Calculations on spinel MnCr2S4 with hybrid DFT (HSE06) yield a Debye temperature TD of 399 K.
Calculations on monoclinic CoPS3 (No. 12) with r2SCAN0 yield a cell volume per atom of 20 A^3/atom.
When PbVO3Cl (Pnma) is measured, a = 10.058, b = 5.289, c = 7.187 Å (single crystal, 298 K, single-crystal X-ray diffraction, on the paper's own axes). Calculations on PbVO3Cl (Pnma) with PBE+U yield a cell parameter a of 10.623 Å, a b-axis length of 5.328 Å and a length of lattice vector c of 7.403 Å.
With revPBE, we obtain for Cr3Si (Pm-3n) a total magnetic moment per atom of 0.0 Bohr magnetons per atom.